Simulation summary

Formula & Space group & Case & Method & Remark & Result & experiment \\
\hline
InCuH$_{2}$O$_{2}$ & C2 & - & PBEsol & - & density 5.169 g/cm³; mean distance to the nearest neighbour 1.368 Å; lattice constant a 8.339 Å; lattice constant b 5.724 Å; lattice constant c 2.859 Å; β of the conventional cell 90.68 ° & - \\
SnGeSi$_{4}$ & Imm2 & (001)-plane biaxial strain: -2.25%, cell clamped out of plane & PET-OMat-S (machine-learned potential) & - & energy relative to the unstrained cell 12.68 meV/atom; mean in-plane stress, positive in tension -4.068 GPa & - \\
Sr$_{2}$ZnTeO$_{6}$ & C2/m & (001) in-plane biaxial strain of +1.5% & PBE+D3 & doubtful & hole mass (harmonic mean over directions) 1.894 m_e & - \\
LaCd$_{4}$ & I4/mmm & sheared by +3.6% between the [100] and [001] axes & LDA & - & density of states within about 0.2 eV of the Fermi level 0.730 states/eV per atom; energy relative to the unstrained cell 2.758 meV/atom; shear stress 0.975 GPa & - \\
TaNbSi2 & Immm & - & PET-OMat-S (machine-learned potential) & - & volume 15.9 Å³ per atom & - \\
L12 Pt$_{3}$Ni & Pm-3m & - & SevenNet-0 (machine-learned potential) & - & shear modulus (Hill average) 65.68 GPa; Young's modulus (Hill average) 180.7 GPa; elastic constant C11 287.3 GPa; elastic constant C12 218.2 GPa; elastic constant C44 100.9 GPa; Poisson's ratio (Hill average) 0.375 & - \\
TaNb$_{3}$S$_{8}$ & P2/m & (001) in-plane biaxial strain of +1% & GFN1-xTB (tight binding) & - & calculated band gap 0.00 eV & - \\
PbTiO$_{3}$ & Amm2 & - & r2SCAN & - & energy of formation -2.58 eV per atom & PbTiO3 (P4mm): formation enthalpy = -2.476 eV/atom (298 K, Kubaschewski's thermochemical tables) \\